Simulation summary

1. Mn1 Ni3 O4 [I4/mmm, #139]: r2SCAN+U density 6.38 g cm⁻³, decomposition energy ΔEd (compound minus competing phases) 25 meV/atom
2. disodium dithionate [C2/m, #12]: DFT (PBE) density 2.48 g cm⁻³, decomposition energy ΔEd (compound minus competing phases) 29 meV/atom, cohesion energy 4.27 eV atom⁻¹
3. Th2Os3Ir3Si4 [P6/mmm]: r2SCAN meta-GGA average volume per atom 16.6 Å^3/atom
4. vanadium difluoride [P312, #149]: r2SCAN+rVV10 average volume per atom 12.5 Å^3/atom; vs lab value: VF2 (P42/mnm): volume 12.44 Å³/atom (diffraction)
5. EuBi(BO3)2 [R-3]: r2SCAN+rVV10 average volume per atom 12.7 Å^3/atom
6. Ba1 Ca2 Sn2 Sr1 [Pmn21, #31]: DFT (PBE) average volume per atom 36.9 Å^3/atom
7. N2 Na1 V1 [P4/nmm, #129]: r2SCAN+rVV10 average volume per atom 12.5 Å^3/atom
8. Au2 Eu1 Si2 [I4/mmm, #139]: DFT (PBE) formation energy -0.57 eV atom⁻¹
9. rock-salt cerium monophosphide: r2SCAN meta-GGA (remark: the magnetic order is undecided) net magnetic moment μ 0.46 μB per atom
10. KVBr3 [R-3c]: r2SCAN+U+rVV10 largest atom-resolved magnetic moment 2.59 Bohr magnetons, magnetization 0.00 T, E(lowest non-FM order) − E(FM) -15 meV per magnetic atom
11. Ga1 In1 Li2 S4 [Pc, #7]: HSE06 hybrid DFT computed smallest direct gap 3.69 eV
12. O3 V4 [P4/nmm, #129]: r2SCAN meta-GGA formation energy -1.87 eV atom⁻¹
13. LiNiSbO4 [Imma]: r2SCAN+U computed smallest direct gap 2.15 eV
14. double perovskite Ba2MnMoO6 [Fm-3m, #225], start: r²SCAN: G0W0@r2SCAN fundamental gap from single-shot GW on top of r²SCAN 2.04 eV, spin-conserving Eg^dir (G0W0/r²SCAN) 2.04 eV, exchange splitting of the conduction band minimum from G0W0 on top of r2SCAN 0.00 eV, spin splitting ΔE_VBM (G₀W₀/r²SCAN) 0.00 eV
15. Fe2 La1 O6 Sr1 [R-3, #148]: r2SCAN meta-GGA density 6.18 g cm⁻³, decomposition energy ΔEd (compound minus competing phases) -7 meV/atom, cohesion energy 5.76 eV atom⁻¹
16. Mg3ZnS4 [Cmmm]: r2SCANh formation energy -1.45 eV atom⁻¹